Compound & Symmetry & Case & observed & Functional & Remark & Result \\
\hline
Mg2Mn3O8 & C2/m & - & - & GGA-PBEsol & - & largest local spin magnetic moment μ_spin 2.411 μ_B \\
tetragonal PtS & - & - & - & DFT-LDA & without LO-TO splitting & highest phonon wavenumber at q = 0 (without LO–TO splitting) 486 cm⁻¹ \\
Co2NiCu2 & R3m, #160 & - & - & revPBE & - & calculated electronic band gap 0.00 eV \\
Be12Mn & I4/mmm & - & - & GGA-PBEsol & - & N(E) within ~0.4 eV of EF 0.196 states/eV per atom; DOS spin polarization near EF -19.68 %; largest local spin magnetic moment μ_spin 1.777 μ_B \\
TiSiO4 & I-4, #82 & - & - & r2SCAN meta-GGA & doubtful & CBM effective mass 3.89 m_e \\
Sb2WO6 & Aea2, #41 & - & Sb2WO6 (tungstibite, P21212): density 6.9 g/cm³ (single crystal) & DFT-LDA & - & lattice constant a 5.290 Å; cell length b 16.57 Å; c lattice constant 5.368 Å; density ρ 7.388 g/cm3; average nearest-neighbor distance 1.925 Å \\
A15 V3Si & Pm-3n & -2% biaxial strain in the (111) plane & - & GGA-PBE & - & N(E) within ~0.2 eV of EF 1.388 states/eV per atom; energy relative to the unstrained structure 8.427 meV/atom; mean in-plane normal stress in the tension-positive convention -6.080 GPa \\
zinc-blende AlP & - & biaxially strained by +1.5% in the (001) plane & unstrained AlP (F-43m): electronic permittivity 7.54, refractive index 3.03 (near band-gap wavelength) & GGA-PBE & - & lowest zone-center optical phonon frequency (negative if imaginary) 418.0 cm⁻¹; ⟨ε∞⟩ 8.165; long-wavelength index of refraction (isotropic average) 2.857; birefringence Δn (ne − no) -0.028 \\
ZrTiO4 & Cm, #8 & biaxially strained by +1% in the (001) plane & - & PET-OMat-S+D3(BJ) (machine-learned potential) & doubtful & energy relative to the unstrained structure 1.747 meV/atom; mean in-plane normal stress in the tension-positive convention 2.058 GPa \\
Sr2SbCl & P3m1, #156 & - & - & GGA-PBE & without LO-TO splitting & highest phonon wavenumber at q = 0 (without LO–TO splitting) 166 cm⁻¹ \\
Bi2TaNb3Ge4Sb2 & I4mm, #107 & - & - & GGA-PBE & - & N(E) within ~0.4 eV of EF 0.301 states/eV per atom \\
MgSn3O4 & P4/mmm, #123 & - & - & GGA-PBE & - & volume per atom 17.7 Å3/atom \\
Sr2CuS3 & P-6, #174 & - & - & GGA-PBE & - & N(E) within ~0.2 eV of EF 0.650 states/eV per atom; DOS spin polarization near EF -39.53 %; largest local spin magnetic moment μ_spin 0.333 μ_B \\
Zn5S3Se2 & R3m & +1.2% uniaxial strain along [1-100] & - & DFT-LDA & - & lattice constant a 3.855 Å; c lattice constant 46.89 Å; density ρ 4.837 g/cm3; average nearest-neighbor distance 2.329 Å; smallest first-neighbour distance of selenium 2.382 Å; longest Se bond length in the first coordination shell 2.416 Å \\
GaAlP2 & R3m, #160 & - & - & GGA-PBE & - & lattice constant a 3.884 Å; c lattice constant 19.49 Å; density ρ 3.105 g/cm3; average nearest-neighbor distance 2.317 Å; smallest first-neighbour distance of phosphorus 2.230 Å; longest P bond length in the first coordination shell 2.409 Å \\
VNbS4 & P-6m2, #187 & biaxially strained by -2.4% in the (0001) plane & - & HSEsol & - & magnetic moment per atom 0.33 μB per atom \\
InGaSeTe & - & nanosheet & - & GGA-PBE & - & calculated smallest direct gap 1.815 eV \\
cubic SrTiO3 & Pm-3m, #221 & at p = 5 GPa & SrTiO3 (cubic perovskite, Pm-3m) at ambient pressure: highest zone-centre phonon 546 cm⁻¹ (earlier experimental reports) & GGA-PBEsol & without LO-TO splitting & highest phonon wavenumber at q = 0 (without LO–TO splitting) 564 cm⁻¹ \\
PrOCl & P4/nmm, #129 & (001) biaxial strain, ε∥ = +3%, ε⊥ = 0 & - & DFT-LDA & - & average nearest-neighbor distance 2.572 Å; smallest first-neighbour distance of oxygen 2.322 Å; longest O bond length in the first coordination shell 2.322 Å \\
CrBr2 & P-3m1, #164 & - & - & rev-vdW-DF2 & - & volume per atom 25.2 Å3/atom \\
Pb2ZrTiO6 & Fm-3m, #225 & - & - & HSE03 & - & calculated smallest direct gap 3.720 eV \\
Mo3ReS8 & P-6m2, #187 & - & - & PBE+D3(BJ) & - & volume per atom 17.1 Å3/atom \\
ScAlO3 & R3m, #160 & [11-20] axis strained uniaxially by +2% & - & HSE06 hybrid DFT & - & calculated electronic band gap 6.03 eV \\
15R-SiC & - & - & SiC (6H, P63mc): hole mass 1 m_e (single overall value) & GGA-PBEsol & - & orientationally averaged effective hole mass (harmonic average) 0.616 m_e \\